Computed values

formula	space group	system	functional	remark	result	measured
hexagonal SiC	P-6m2	-	DFT (PBEsol)	-	DOS near EF (about ±0.2 eV) 0.289 states/eV per atom; average vF 10.75 10⁵ m/s; relative total energy (R3m phase taken as zero) 1236 meV/atom	-
Ti4CN	I-4m2	+0.5% biaxial strain in the (001) plane	rev-vdW-DF2	-	DOS near EF (about ±0.2 eV) 0.537 states/eV per atom	-
tetragonal CaGaN	P4/nmm	-	LAK	-	DOS near EF (about ±0.2 eV) 0.138 states/eV per atom	-
tetragonal In2SbBi	P4mm	+1.5% strain applied along the [100] axis	PBE+D3(BJ)	-	DOS near EF (about ±0.2 eV) 0.286 states/eV per atom; average vF 6.410 10⁵ m/s; strain energy Es 1.031 meV/atom; stress along the uniaxial loading direction (positive for tension) 0.783 GPa	-
Heusler AuCuZn2	Fm-3m	-	PBE+D3	-	DOS near EF (about ±0.2 eV) 0.240 states/eV per atom; average vF 13.72 10⁵ m/s	-
AgNi2Sn	F-43m	-	SCAN	-	DOS near EF (about ±0.2 eV) 0.568 states/eV per atom; average vF 6.216 10⁵ m/s	-
hexagonal Co2Ge	P6_3/mmc	under an applied pressure of 5 GPa	DFT-LDA	-	DOS near EF (about ±0.2 eV) 1.049 states/eV per atom	-
monoclinic NiAl7	C2/m	(001) in-plane biaxial strain of -2.25%	DFT (r2SCAN)	doubtful: the k-mesh, or the interpolation on it, may be too coarse	DOS near EF (about ±0.2 eV) 0.370 states/eV per atom	-
cubic Mg3Cu3P4	P-43m	same cell size and shape as Mg3Cu3As4	PBEsol+D3	-	DOS near EF (about ±0.2 eV) 0.584 states/eV per atom	-
trigonal WVS3Se	P3m1	+1% strain applied along the [11-20] axis	DFT-LDA	-	DOS near EF (about ±0.2 eV) 0.367 states/eV per atom; spin polarization near the Fermi level -21.13 %; maximum local spin moment 0.664 μ_B	-
trigonal Zr2S3Se	P3m1	same cell size and shape as Mo2S3Se	r2SCAN+rVV10	-	DOS near EF (about ±0.2 eV) 0.372 states/eV per atom	-
beta-LiAl	Fd-3m	-	DFT (PBE)	-	DOS near EF (about ±0.2 eV) 0.182 states/eV per atom; average vF 5.397 10⁵ m/s	-
RuPt2Ni	P4/mmm	-3.6% uniaxial strain along [110], other dimensions held	DFT (PBE)	-	DOS near EF (about ±0.2 eV) 1.536 states/eV per atom; strain energy Es 29.80 meV/atom; stress along the uniaxial loading direction (positive for tension) -20.08 GPa	-
orthorhombic In3AlAs4	Pmmm	same cell size and shape as In3AlSb4	DFT (PBE)	-	DOS near EF (about ±0.2 eV) 0.418 states/eV per atom	-
B2 TiCo	Pm-3m	-	DFT (PBE)	-	DOS near EF (about ±0.2 eV) 0.954 states/eV per atom; average vF 3.368 10⁵ m/s; Voigt–Reuss–Hill shear modulus 66.68 GPa; modulus of elasticity (Hill average) 176.2 GPa; elastic modulus C11 252.7 GPa; elastic modulus C12 120.1 GPa	shear modulus 54 GPa, Young's modulus 143 GPa, C11 203 GPa (rectangular parallelepiped resonance), C12 129 GPa (rectangular parallelepiped resonance)
hexagonal NbWS2Se2	P-6m2	under an applied pressure of 1.5 GPa	rVV10	-	DOS near EF (about ±0.2 eV) 0.495 states/eV per atom	-